Simulation summary

crystal	symmetry	system	functional	remark	result	expt.
LiBO2	P21/c	-2.25% uniaxial strain along [001]	DFT (PBEsol)	-	wavenumber of the lowest-lying optical phonon at the Brillouin zone centre (negative if imaginary) 103.5 cm-1; average high-frequency dielectric constant 2.694; directionally averaged long-wavelength refractive index 1.641	-
Al$_3$AgLa	I4mm	-	DFT (PBE)	-	wavenumber of the lowest-lying optical phonon at the Brillouin zone centre (negative if imaginary) 88.63 cm-1	-
monoclinic ZrO$_2$	P2$_1$/c	-	DFT (PBEsol)	-	computed minimum direct band gap 3.648 eV	smallest direct gap 5.3 eV (monoclinic, electron energy loss spectroscopy)
AlMn$_2$B$_2$ MAB phase	-	-	AM05	-	average DOS within approximately ±0.2 eV of the Fermi level 0.559 states/eV per atom; spin polarization near E$_F$ 20.80 %; largest local magnetic moment (spin contribution) 0.362 Bohr magnetons	ordered moment 0.71 μB (for Mn, 1.6 K, neutron powder diffraction)
AgLi$_2$Sb	Fm-3m	-	DFT-LDA	-	ΔH$_f$ -0.44 eV atom⁻¹	-
AlZn$_2$V	P4/mmm	-1% (100) biaxial strain	PET-MAD-S 1.6 (machine-learned potential)	-	wavenumber of the lowest-lying optical phonon at the Brillouin zone centre (negative if imaginary) 170.1 cm-1	-
B2 WMo	Pm-3m	-	DFT (PBE)	-	bulk elastic modulus 284 GPa	-
NbNF	Pmn2$_1$	-	DFT-LDA	doubtful: it includes the strain energy of another functional's geometry	ΔH$_f$ -1.93 eV atom⁻¹	-
BiSbSe$_3$	R3m	-	DFT (PBEsol)	-	a 4.056 Å; unit-cell parameter c 27.00 Å; crystal density 7.350 g/cm3; mean NN distance 2.849 Å	-
Ni$_6$FeMn	P4/mmm	-1.2% (110) biaxial strain	PET-OMat-S (machine-learned potential)	-	V/N 11.0 Å^3/atom	-
RuCoAs	Pnma	-	DFT (PBE)	-	largest local magnetic moment (spin contribution) 0.620 Bohr magnetons	-
GeTiO3	Amm2	-	DFT-LDA	-	orientationally averaged effective hole mass (harmonic average) 0.752 m₀	-
Al$_5$Co$_3$Ni$_2$	P-6m2	-	DFT-LDA	-	average DOS within approximately ±0.2 eV of the Fermi level 0.946 states/eV per atom; spin polarization near E$_F$ -59.02 %; largest local magnetic moment (spin contribution) 1.728 Bohr magnetons	-
MoSi4C5	P3m1	+0.8% uniaxial strain along [11-20]	PET-OMAD-S (machine-learned potential)	-	V/N 10.8 Å^3/atom	-
wurtzite BP	P63mc	at 2.5 GPa	HSE06@PBE	-	computed minimum direct band gap 3.607 eV	BP (F-43m): smallest direct gap 4.25 eV (film, photo- and electroreflectance)
B$_4$NPAs$_2$	R3m	-	GFN1-xTB (tight binding)	-	bulk elastic modulus 187 GPa	-